DFT results

Crystal, Space group, Case, Theory, Remark, Maximum zone-center phonon frequency (no LO-TO splitting) [cm^-1], experiment
Ca1 Cd2 Mg2 Se6 Zn1, Cm, -, DFT (r2SCAN), without LO-TO splitting, 301, -
Nb5 W3, Cmm2, -, PET-OMat-S (machine-learned potential), without LO-TO splitting, 209, -
Au1 Cl2 K1, Amm2, -, SevenNet-l3i5 (machine-learned potential), without LO-TO splitting, 195, -
Mn1 Rh1, Pm-3m, -, DFT (PBEsol), without LO-TO splitting, 234, -
Cd1 Cu2 S4 Ti1, I-42m, -1.5% (110) biaxial strain, PET-MAD-S 1.6 (machine-learned potential), without LO-TO splitting, 405, -
Ir1 O4 V1, P-421m, -, SevenNet-l3i5 (machine-learned potential), doubtful: it relaxed to a cell whose proportions differ from the given one's by over 8%; without LO-TO splitting, 621, -
Ge3 Hf1 Pd6 Si3, P-6m2, -, PET-OMat-S (machine-learned potential), without LO-TO splitting, 367, -
rutile GeO2, P42/mnm, "+2.4% biaxial strain in the (001) plane, other dimensions held", MACE-MPA-0 (machine-learned potential), without LO-TO splitting, 729, "unstrained GeO2 (rutile-type, P42/mnm): highest zone-centre phonon = 873 cm⁻¹ (300 K, micro-Raman spectroscopy)"
Mg1 S5 Zn4, R3m, -, PET-OMat-S (machine-learned potential), without LO-TO splitting, 386, -
GaInAsSb, R3m, +4.5% uniaxial strain along [0001], DFT-LDA, without LO-TO splitting, 226, -
Si7 Sn1, R3, -, GFN1-xTB (tight binding), without LO-TO splitting, 463, -
Mg1 O2 Zn1, P-4m2, -, DFT (PBE), without LO-TO splitting, 517, -
Ga2 In3 N1 Sb4, R3m, -, PET-OMAD-S (machine-learned potential), without LO-TO splitting, 566, -
Al1 Ga1 In1 Sb3, Cm, -, SevenNet-0 (machine-learned potential), without LO-TO splitting, 282, -
TlCdCl3 (thallium cadmium trichloride), Pm-3m, -, vdW-DF-C09, without LO-TO splitting, 279, -
half-Heusler YNiBi, -, -1.5% (001) biaxial strain, revPBE, without LO-TO splitting, 184, -
Al2 In1 N4 Sc1, P3m1, -, DFT (r2SCAN), without LO-TO splitting, 777, -
CsCl-type MgRh, Pm-3m, -, AM05, without LO-TO splitting, 288, -
ZrO2 (zirconium(IV) oxide), P42/nmc, uniaxial strain ε = +2% along [110], DFT (PBEsol), without LO-TO splitting, 636, "unstrained ZrO2 (tetragonal, P42/nmc): highest zone-centre phonon = 648 cm⁻¹ (powder, Raman spectroscopy)"
cubic boron monophosphide, -, +2.25% (001) biaxial strain, GFN1-xTB (tight binding), without LO-TO splitting, 759, "unstrained BP (zinc blende, F-43m): highest zone-centre phonon = 794 cm⁻¹ (300 K, Raman scattering)"
Co4 Mg1 S6, R-3, -, PET-OMat-S (machine-learned potential), without LO-TO splitting, 421, -
C2 Mo1 Ta1, P4/mmm, -, SevenNet-0 (machine-learned potential), without LO-TO splitting, 432, -
hexagonal tungsten mononitride, P-6m2, +2% (0001) biaxial strain, DFT (PBEsol), without LO-TO splitting, 472, -
C2 Si1 Ti1, P3m1, -, DFT (r2SCAN), without LO-TO splitting, 820, -
MgSnO3 (magnesium metastannate), R32, -, DFT (PBEsol), without LO-TO splitting, 636, -
As2Te3 (diarsenic tritelluride), C2/m, -, PBE+D3(BJ), without LO-TO splitting, 191, "highest zone-centre phonon = 200 cm⁻¹ (alpha, monoclinic, powder, 300 K, Raman spectroscopy)"
Mg1 O4 Zn3, Pmm2, -2% (001) biaxial strain, DFT (PBEsol), without LO-TO splitting, 560, -
B2 Te5, I4/m, -, r²SCAN+D4, without LO-TO splitting, 637, -
Ca2 F6 Mg1, Immm, -, SevenNet-0 (machine-learned potential), without LO-TO splitting, 383, -
Al3TaO7, C2221, -, MACE-MPA-0 (machine-learned potential), without LO-TO splitting, 972, -
Hf2 Nb1 O9 Pb3, P4/mmm, -, SevenNet-l3i5 (machine-learned potential), without LO-TO splitting, 638, -
Be, P63/mmc, "+1.6% biaxial strain in the (0001) plane, other dimensions held", AM05, doubtful; without LO-TO splitting, 793, -